Ba<sub>2</sub>HfZrO<sub>6</sub> (P4/mmm), strontium dopant on a barium site, 1 in 6
functional: HSE06@PBE
calculated largest spacing between adjacent energy levels near the Fermi level: 5.181 eV
calculated E<sub>LUMO</sub> − E<sub>HOMO</sub>: 5.181 eV

orthorhombic LaScTa₂O₈ (C222, no. 21)
functional: AM05
remark: doubtful
electron effective mass m*: 0.46 mₑ

KNaTaNbO<sub>6</sub> (Pmmm)
functional: DFT (PBEsol)
average high-frequency dielectric constant: 5.855
directionally averaged long-wavelength refractive index: 2.420

3R-copper indium oxide, neutral copper vacancy, 28-atom cell
functional: DFT (PBEsol)
mean radial shift ⟨Δr⟩ of the defect's first neighbours (negative if inward): 0.010 Å
maximum atomic displacement in the host lattice: 0.097 Å

metallic rhodium (Fm-3m)
functional: DFT (PBEsol)
near-Fermi-level density of states (DOS, window half-width ≈ 0.4 eV): 1.350 states/eV per atom
isotropically averaged Drude plasma energy: 10.22 eV
directionally averaged resistivity–mean free path product: 3.222 10⁻¹⁶ Ω m²
experimental value: plasma energy 4.16 eV (from infrared Drude fit, optical); Rh (Fm-3m): product of resistivity and mean free path 4.5 10⁻¹⁶ Ω m² (film, by Fuchs' model, Fuchs-Sondheimer fit of resistivity against thickness)

CdZnO2 (P3m1), Mn substituting for Zn (site 2 of 3), 1 in 9
functional: DFT (PBE)
remark: doubtful: the moment doesn't fit the electron count, so bands are partly filled on this k-mesh
cell spin magnetic moment: 4.875 Bohr magnetons
maximum atom-resolved spin moment: 3.736 Bohr magnetons

NbIrSi (Pnma), (001) surface plane, 14.5 Å film
functional: DFT (PBEsol)
near-Fermi-level density of states (DOS, window half-width ≈ 0.2 eV): 0.647 states/eV per atom

Ge<sub>3</sub>As<sub>4</sub> (P-43m), neutral antisite germanium on the arsenic sublattice, 28-atom cell, Ge-rich
functional: PET-OMat-S (machine-learned potential)
defect formation enthalpy ΔH<sub>f</sub>: 0.5 eV

hP12-WB2 (P63/mmc), N substituting for B (site 3 of 3), 4.17% N
functional: r2SCAN meta-GGA
lattice constant a: 2.968 Å
lattice parameter c: 14.49 Å
doped-site bond distance d<sub>avg</sub>, averaged over the 3 nearest neighbours: 1.605 Å
ΔV<sub>atom</sub>/V<sub>atom</sub>: 0.677 %

rock-salt LuSe (Fm-3m)
functional: r2SCAN meta-GGA
volume: 22 Å^3/atom
experimental value: volume 21.67 Å³/atom (diffraction)

LiFeP (P4/nmm), (100) surface plane, 7.3 Å film
functional: DFT (PBEsol)
remark: doubtful
surface formation energy: 1.9 J/m²

BiTaN2S (P-6m2), Pb substituting for Bi, 1 in 6
functional: DFT-LDA
remark: doubtful: it includes the strain energy of another functional's geometry
ΔE<sub>sub</sub>: 0.2 eV

AlB3P4 (C2/m), sheet, 1 layer
functional: rVV10
cleavage energy: 0.4 J/m²

SrMgSnZrO<sub>6</sub> (I-4)
functional: r2SCAN+rVV10
remark: doubtful: it includes the strain energy of another functional's geometry
ΔE<sub>mix</sub> vs. I4/m Sr<sub>2</sub>SnZrO<sub>6</sub> and I4/m Mg<sub>2</sub>SnZrO<sub>6</sub>: -20.66 meV per atom

tetragonal double perovskite Sr<sub>2</sub>GaSbO<sub>6</sub>, (100) surface plane, 11.0 Å film
functional: PBE0
calculated lowest direct bandgap: 3.330 eV

Hf<sub>2</sub>ZrS<sub>4</sub>Se<sub>2</sub> (C2/m)
functional: PBE+D3(BJ)
volume: 23 Å^3/atom